Q: What does vdW-DF2 give for tetragonal Mn2IrCo2CuAl2 in P-4m2 (P-4m2 ordering, 100% unlike pairs)?
A: The net magnetic moment is 1.0 μB per atom.

Q: What does PET-MAD-S 1.6 (machine-learned potential) give for orthorhombic Cd3Hg2S4Se in Imm2?
A: The volume is 21 Å³ per atom.

Q: What does SCAN0 give for tetragonal Rb2CaMgSb2 in P-4m2?
A: The volume is 37 Å³ per atom.

Task: estimate the PET-OMat-S (machine-learned potential) result for WPt5 in P4/mmm (remark: without LO-TO splitting).
Answer: highest zone-center phonon frequency 180 cm⁻¹

Experiment gives Cu (Fm-3m) a volume of 11.81 Å³/atom (diffraction).
Q: What does EAM (force field) give for hcp Cu?
A: The volume is 12 Å³ per atom.

Task: estimate the r2SCAN meta-GGA result for Rh4AuMg3 in I4/mmm.
Answer: density of states within about 0.4 eV of the Fermi level 0.707 states/eV per atom and energy relative to the P4/mmm order -28.77 meV/atom

Task: estimate the MACE-MPA-0 (machine-learned potential) result for CaLaAgS2Se in Cmcm.
Answer: shear modulus (Hill average) 15.06 GPa, Young's modulus (Hill average) 40.21 GPa, Poisson's ratio (Hill average) 0.335, longitudinal speed of sound in a polycrystal 3.611 km/s, transverse speed of sound in a polycrystal 1.797 km/s and elastic Debye temperature 203.9 K

Measurements on C6H9BF3NO (P21/c) find a volume of 9.22 Å³/atom (98 K, diffraction).
Q: What does optPBE-vdW give for monoclinic C6H9BF3NO in P2_1/c (remark: doubtful: the cell isn't fully relaxed)?
A: The volume is 9 Å³ per atom.

Task: estimate the r2SCAN meta-GGA result for tetragonal La2PdMgSb2O2 in P-4m2.
Answer: density 6.505 g/cm³, mean distance to the nearest neighbour 2.587 Å, lattice constant a 4.141 Å, lattice constant c 10.19 Å and mean distance from the Mg site to its 8 nearest neighbours 2.857 Å

Q: What does PBEsol+SOC give for tetragonal WAlGe in I4mm?
A: The calculated band gap is 0.0 eV.

Task: estimate the r2SCAN meta-GGA result for monoclinic Pd4AuIn in C2/m (+1.6% (001) biaxial strain, out-of-plane dimension fixed).
Answer: mean distance to the nearest neighbour 2.854 Å, shortest distance from In to its first shell of neighbours 2.854 Å and longest distance from In to its first shell of neighbours 2.891 Å

Task: estimate the r2SCAN+D4+SOC result for Al5GaN5As in P1.
Answer: volume 12 Å³ per atom

Q: What does SevenNet-0 (machine-learned potential) give for RbUF6 in R-3?
A: The volume is 19 Å³ per atom.

Q: What does DFT (PBEsol) give for Hg5Cu3 in P4/mmm?
A: The density of states within about 0.2 eV of the Fermi level is 0.323 states/eV per atom.

Q: What does DFT-LDA give for tetragonal Pb2SnSiP4 in I-4 (remark: doubtful: it relaxed to a cell whose proportions differ from the given one's by over 8%)?
A: The formation energy is 0.1 eV per atom.

Q: What does rVV10 give for C4H6Cl10Si4 in P-1 (at 2 GPa) (remark: without LO-TO splitting)?
A: The highest zone-center phonon frequency is 3004 cm⁻¹.

Task: estimate the DFT (PBEsol) result for rhombohedral Al3B4N6As in R3m (+1.6% (0001) biaxial strain, out-of-plane dimension fixed).
Answer: reflectance at 589 nm 11.52 %, refractive index at 589 nm 2.015, extinction coefficient at 589 nm 0.137, refractive index at 193 nm 2.766 and extinction coefficient at 193 nm 1.188

Task: estimate the HSE06 hybrid DFT result for rhombohedral BaAl2SnO6 in R-3 (constrained to the BaAl2PbO6 lattice).
Answer: mean distance to the nearest neighbour 2.011 Å and mean distance from the Sn site to its 6 nearest neighbours 2.077 Å

Task: estimate the r2SCAN meta-GGA result for orthorhombic Fe4Pt3Mn in Pmmm.
Answer: formation energy -0.3 eV per atom

Task: estimate the HSE06 hybrid DFT result for tetragonal AgAlSiTe4 in I-4 (uniaxial strain ∥ [001]: +0.8%).
Answer: volume 31 Å³ per atom

Task: estimate the EAM (force field) result for CoPt3Ti3Al in C222 (remark: without LO-TO splitting).
Answer: highest zone-center phonon frequency 335 cm⁻¹

Q: What does DFT (PBEsol) give for monoclinic Zn2Sb2O7 in C2/m (uniaxial strain ∥ [001]: +2.4%)?
A: The volume is 15 Å³ per atom.

Task: estimate the DFT (PBEsol) result for monoclinic Ta2CoMo6 in C2/m.
Answer: volume 15 Å³ per atom

Task: estimate the HSE06 hybrid DFT result for trigonal AgLi2IrH6 in P-3m1 (biaxially strained by +0.5% in the (0001) plane).
Answer: calculated smallest direct gap 3.840 eV